Q: What does SevenNet-0 (machine-learned potential) give for the (001) surface of MnAu5Cu6 in Immm (11.8 Å film)?
A: The surface energy is 0.91 J/m².

Q: What does N12 give for a neutral vacancy on the Te sublattice (V_Te) (site 1 of 4) in trigonal Cd₆SSeTe₄ in P3m1 (36-atom supercell, elemental reference states) (remark: doubtful: it includes the strain energy of another functional's geometry)?
A: The defect formation energy is 2.57 eV.

Task: estimate the PBEsol result for a neutral vacancy on the N sublattice (V_N) (site 3 of 3) in trigonal Ta₄WC₂N₃ in P3m1 (supercell of 40 atoms).
Answer: density of states within about 0.4 eV of the Fermi level 0.374 states/eV per atom

Q: What does LDA give for KRbSn2S3 in R-3m?
A: The mean electron mass is 0.22 electron masses.

Q: What does PBEsol give for Se at the As position (Se_As) (site 2 of 3) in triclinic In₆As₅Sb in P-1 (substituted fraction x = 1/10)?
A: The substitution energy is -0.92 eV.

Task: estimate the PBEsol result for SrCaAu2Ga2 in C2/m.
Answer: volume 22.5 Å³ per atom

Task: estimate the HSE06 result for a monoclinic Pb₂SeTe(110) slab in P2/m (film thickness 3.8 Å).
Answer: computed band gap 0.85 eV
As measured, bulk PbSe0.5Te0.5 (alloy, Fm-3m) has a band gap of 0.3 eV (300 K, optical gap).

Q: What does r2SCAN+rVV10 give for the (111) face of cubic Ni₆In₂C (nickel indium carbide) in Fm-3m (film thickness 17.3 Å)?
A: The surface energy is 1.74 J/m².